Zn2Na2CSe (P4mm), +1.5% uniaxial strain along [110]; PET-OMat-S (machine-learned potential); volume: 18.4 Å^3/atom
scandium phosphate (I-4); GW (G0W0@PBE); computed bandgap: 7.36 eV [experiment: ScPO4 (I41/amd): optical gap = 7.5 eV (powder, exciton peak in VUV luminescence excitation spectrum)]